Calculated properties

CuGeAsTe (R3m) | HSE | electronic density of states near the Fermi level (within about 0.4 eV): 0.190 states/eV per atom
CrFeIr<sub>2</sub> (Pmm2) | GGA-PBEsol | electronic density of states near the Fermi level (within about 0.4 eV): 0.943 states/eV per atom
NbVC2 (Pmmn), 4 + 4 superlattice | rMS-RPBEl | electronic density of states near the Fermi level (within about 0.4 eV): 0.497 states/eV per atom
Au<sub>2</sub>Ga (I4/mmm) | TM | electronic density of states near the Fermi level (within about 0.4 eV): 0.287 states/eV per atom
Ba<sub>2</sub>Au<sub>2</sub>GaSn (P2<sub>1</sub>/c), (2,2) superlattice | r²SCAN+SOC | electronic density of states near the Fermi level (within about 0.4 eV): 0.580 states/eV per atom
TiAlB<sub>4</sub> (P6/mmm), (1,1) superlattice | r²SCAN+rVV10 | electronic density of states near the Fermi level (within about 0.4 eV): 0.229 states/eV per atom
InIr<sub>5</sub> (P-3m1) | GGA-PBEsol | electronic density of states near the Fermi level (within about 0.4 eV): 0.884 states/eV per atom
CuRuAl2 (P4/mmm), 4 + 4 superlattice | r²SCAN | electronic density of states near the Fermi level (within about 0.4 eV): 0.414 states/eV per atom
Sc<sub>3</sub>ZnN (Pm-3m) | optB88-vdW | electronic density of states near the Fermi level (within about 0.4 eV): 0.884 states/eV per atom
BaSrHgSn (P4/mmm), (1,1) superlattice | AM05 | electronic density of states near the Fermi level (within about 0.4 eV): 0.582 states/eV per atom
AgAuIn<sub>2</sub> (Pmc2<sub>1</sub>), (1,1) superlattice | r²SCAN | electronic density of states near the Fermi level (within about 0.4 eV): 0.314 states/eV per atom
BaPtSnGe<sub>2</sub> (I4mm) | GGA-PBEsol | electronic density of states near the Fermi level (within about 0.4 eV): 0.357 states/eV per atom | G<sub>H</sub>: 37.91 GPa | VRH-averaged elastic modulus E: 98.59 GPa | elastic stiffness coefficient c<sub>11</sub>: 132.0 GPa | elastic stiffness coefficient c<sub>12</sub>: 56.77 GPa | elastic stiffness coefficient c<sub>13</sub>: 58.60 GPa
Ti<sub>3</sub>NbCu<sub>2</sub> (P4/mmm) | HSE | electronic density of states near the Fermi level (within about 0.4 eV): 1.013 states/eV per atom
SrFeO2 (Cmcm) | GGA-PBEsol | electronic density of states near the Fermi level (within about 0.4 eV): 0.551 states/eV per atom | spin polarization near the Fermi level: -70.61 % | maximum spin magnetic moment on a single atom: 2.360 μB; vs measured: SrFeO2 (P4/mmm): ordered moment = 3.6 μB (for Fe, at 10 K, by neutron diffraction, on a powder)
CrB-type yttrium monosilicide (Cmcm) | mBEEF | electronic density of states near the Fermi level (within about 0.4 eV): 0.497 states/eV per atom
CVMo (P-3m1), 2 + 2 superlattice | AM05 | electronic density of states near the Fermi level (within about 0.4 eV): 0.506 states/eV per atom